Simulation summary

compound & symmetry & system & method & remark & V/N [Å^3/atom] & measured \\
\hline
Sc2Zr2Al3 & P6/mmm & - & PBEsol & - & 19.5 & - \\
trigonal NiCuAl3 & P3m1, #156 & - & PBEsol & - & 14.0 & - \\
rhombohedral LaCeH6 & R-3m, #166 & - & PBEsol & - & 10.0 & - \\
orthorhombic Ca3PSb & Pmm2, #25 & -2.25% (010) biaxial strain & PBEsol & - & 32.6 & - \\
orthorhombic PTaF8 & Cmmm, #65 & under 1.5 GPa pressure & SevenNet-0+D3(BJ) (machine-learned potential) & - & 13.1 & - \\
tetragonal Ca2FeNbO6 & P4/mmm, #123 & - & LDA & - & 11.3 & - \\
trigonal titanium(II) bromide (TiBr2) & P-3m1, #164 & - & LDA & - & 21.6 & - \\
tetragonal Na2Ag2SeTe & P4mm, #99 & - & PBEsol & - & 23.0 & - \\
2H-tungsten(IV) sulfide & P63/mmc, #194 & - & rev-vdW-DF2 & - & 18.0 & volume 17.68 Å³/atom (diffraction) \\
rhombohedral K6NbAsSe8 & R3, #146 & - & PBE & - & 33.5 & - \\
MoWSe4 & P-6m2 & - & GFN1-xTB (tight binding) & doubtful: it relaxed to a cell whose proportions differ from the given one's by over 8% & 19.3 & - \\
monoclinic PtCo2NiSi4 & Pm, #6 & - & PET-OMat-S (machine-learned potential) & - & 12.8 & - \\
monoclinic nickel thiogallate (NiGa2S4) & C2/m, #12 & - & rev-vdW-DF2 & - & 19.4 & - \\
orthorhombic Ti3WIrCu5 & Amm2, #38 & under 6 GPa pressure & PET-MAD-S 1.6 (machine-learned potential) & - & 13.2 & - \\
tetragonal Pb3Sn2S7 & I4/mmm, #139 & - & PET-OMat-S (machine-learned potential) & - & 25.3 & - \\
perovskite SrTaNO2 & - & +3% (100) biaxial strain & PBEsol & - & 13.4 & - \\
monoclinic Ga3AlO6 & Cm, #8 & - & MACE-MPA-0 (machine-learned potential) & - & 10.7 & - \\
monoclinic Rb2PNO6 & Pm, #6 & - & SevenNet-0 (machine-learned potential) & - & 20.6 & - \\
cubic CdZnIn4O8 & F-43m, #216 & under 20 GPa pressure & r2SCAN & - & 12.1 & - \\
tetragonal In2GaAs3 & I-4m2, #119 & - & PBEsol & - & 26.3 & - \\
orthorhombic IrCu3 & Cmmm, #65 & - & r2SCAN & - & 12.6 & - \\
orthorhombic barium dichloride (BaCl2) & Pnma, #62 & -2.25% (100) biaxial strain & MACE-MPA-0 (machine-learned potential) & - & 30.1 & unstrained BaCl2 (Pnma): volume 29.24 Å³/atom (diffraction) \\
monoclinic BaNi2As2 & C2/m, #12 & -2% (001) biaxial strain & CHGNet 0.3.0 (machine-learned potential) & - & 20.1 & - \\
hexagonal dilithium peroxide & P63/mmc, #194 & - & r2SCAN & - & 8.2 & volume 8.37 Å³/atom (diffraction) \\